Calculated properties

Task: estimate the HISS result for a neutral Sr vacancy in Sr2FeAlO6 in P4/mmm (40-atom cell).
Answer: largest spin moment on one atom 3.216 μB

Q: What does r2SCAN give for the (110) Al5Cu4Ni surface in P4/mmm, tetragonal (thickness t = 8.3 Å)?
A: The mean distance to the nearest neighbour is 2.509 Å, the distance between the film's outermost nuclei is 6.500 Å and the shortest distance between two atoms is 2.382 Å.

Q: What does HSE06 give for the (001) surface of γ-MnO2 in C2/m (15.0 Å film) (remark: not the ground state)?
A: The surface energy is 0.88 J/m².

Task: estimate the r2SCAN result for Co4Fe2GaIn in P4/mmm, tetragonal.
Answer: volume 12.3 Å³ per atom

Task: estimate the BEEF-vdW result for Cu12Ni3Pt in Im-3m, cubic (remark: doubtful: it includes the strain energy of another functional's geometry).
Answer: energy of mixing from PtCu3 and NiCu3 in the Pm-3m structure 5.394 meV/atom

Task: estimate the PBEsol result for scheelite-type LuVO4 in I41/a.
Answer: lattice constant a 4.954 Å and lattice constant c 10.94 Å

Q: What does HSE06+D3(BJ) give for IMo2SSe6Ta2 in Pm, monoclinic (near pair) (remark: doubtful: the average over energy may be far from the value at the Fermi level itself, and can even change the other way)?
A: The density of states within about 0.4 eV of the Fermi level is 0.278 states/eV per atom.

Task: estimate the SevenNet-l3i5 (machine-learned potential) result for a neutral Au vacancy (next to 2 Au and 10 Cu) in Au5Cu7 in C2/m, monoclinic (Au-rich case, periodic cell with 36 atoms).
Answer: defect formation energy 1.12 eV

Q: What does HSE06 give for the (100) As2BaNbRh surface in I-4m2, tetragonal (thickness t = 10.2 Å)?
A: The density of states within about 0.2 eV of the Fermi level is 0.384 states/eV per atom.

Task: estimate the r2SCAN result for a neutral Sr-on-Sc antisite in Sr2ScZrO6 in P21/c (40-atom cell).
Answer: density of states within about 0.4 eV of the Fermi level 0.837 states/eV per atom

Task: estimate the MS-PBEl result for Bi2Ga14Se7Te12 in P1, triclinic (near pair) (remark: doubtful: it includes the strain energy of another functional's geometry).
Answer: interaction energy of the pair (negative for attraction) -0.474 eV

Task: estimate the PBEsol+DMFT result for a Cr substitutional on Ti in rhombohedral BaO3Ti in R3m, rhombohedral (Cr doping level: 25%).
Answer: largest lasting moment of a d shell in the paramagnet 1.990 μB and largest instantaneous moment of a d shell 2.343 μB

Task: estimate the LDA result for the (10-10) LaN2V surface in P3_121, trigonal (thickness t = 6.4 Å).
Answer: density of states within about 0.2 eV of the Fermi level 0.621 states/eV per atom, spin polarisation near the Fermi level 12.48 % and largest spin moment on one atom 1.024 μB

Task: estimate the HSE06 result for the (100) Hf2NNiZn surface in P4/nmm, tetragonal (thickness t = 8.5 Å) (remark: doubtful: it includes the strain energy of another functional's geometry).
Answer: surface energy 1.65 J/m²

Q: What does HSE06 give for the (001) InPd2Sb surface in P2_1/c, monoclinic (thickness t = 15.4 Å)?
A: The density of states within about 0.2 eV of the Fermi level is 0.282 states/eV per atom.

Task: estimate the HSE06 result for the (110) AlMgPt2 surface in P4/mmm, tetragonal (thickness t = 4.1 Å).
Answer: density of states within about 0.2 eV of the Fermi level 0.373 states/eV per atom

Q: What does HSE06 give for TiNb6Ga in Amm2?
A: The density of states within about 0.4 eV of the Fermi level is 0.821 states/eV per atom.

Task: estimate the HSE06 result for Bi substituting for As in CdSiPAs in I212121 (25% Bi).
Answer: calculated widest gap near the Fermi level 1.412 eV and calculated gap between filled and empty levels 1.412 eV

Q: What does LAK give for NbW3MoC5 in P3m1?
A: The density of states within about 0.4 eV of the Fermi level is 0.281 states/eV per atom.

Task: estimate the PBEsol result for a Mg substitutional on Al (site 3 of 4) in Al5Ga3N8 in Pm, monoclinic (substitution level 1/10) (remark: doubtful: the moment doesn't fit the electron count, so bands are partly filled on this k-mesh).
Answer: net spin moment of the cell 0.571 μB and largest spin moment on one atom 0.074 μB

Task: estimate the PBEsol result for an Ir substitutional on Co (next to 10 Co and 2 W) in Co8W in I4/mmm, tetragonal (substitution level 1/24).
Answer: density of states within about 0.4 eV of the Fermi level 1.255 states/eV per atom, spin polarisation near the Fermi level -42.62 %, net spin moment of the cell 26.25 μB and largest spin moment on one atom 1.359 μB

Task: estimate the SCAN+rVV10 result for MgZn5GeO8 in Immm.
Answer: energy of formation -1.87 eV per atom

Task: estimate the PBEsol result for a neutral Se vacancy in MnBi2Se4 in I41/amd (28-atom cell).
Answer: largest shift of a host atom 2.281 Å

Q: What does HSE06 give for a Bi substitutional on Ge in CaGeO8P2 in C2/c, monoclinic (substitution level 1/4)?
A: The calculated widest gap near the Fermi level is 3.428 eV, the calculated gap between filled and empty levels is 1.151 eV, the net spin moment of the cell is 1 μB and the largest spin moment on one atom is 0.184 μB.

Q: What does HSE06 give for Mo2Nb3 in I4/mmm, tetragonal?
A: The density of states within about 0.4 eV of the Fermi level is 0.711 states/eV per atom.

Task: estimate the LDA result for the (110) Ag4Ga5Zn2 surface in C2/m, monoclinic (thickness t = 8.7 Å).
Answer: work function 4.50 eV

Task: estimate the optPBE-vdW result for an ultrathin sheet of S8Sn2TaTi in P2/m, monoclinic (layer count 1).
Answer: energy of formation -0.80 eV per atom

Task: estimate the HISS result for Ba2CoO6U in Fm-3m, cubic.
Answer: largest spin moment on one atom 2.650 μB

Experimentally, Cu2GeSe3 (Cc) has a volume of 21.48 Å³/atom (293 K, diffraction).
Q: What does r2SCAN give for Cu2GeSe3 in Cmc21?
A: The volume is 21.6 Å³ per atom.

Q: What does WC give for a Co substitutional on Zr in Th3P4-type N4Zr3 (substitution level 1/12) (remark: doubtful: the moment doesn't fit the electron count, so bands are partly filled on this k-mesh)?
A: The net spin moment of the cell is 0.818 μB and the largest spin moment on one atom is 0.579 μB.

Q: What does PBEsol give for the (110) AuNiSb surface in F-43m, cubic (thickness t = 6.4 Å)?
A: The work function is 4.79 eV.

Q: What does r2SCAN+SOC give for a neutral Mo-on-Te antisite (3-fold site) in MoSn3S4Te4 in Cm (24-atom cell)?
A: The density of states within about 0.4 eV of the Fermi level is 0.356 states/eV per atom.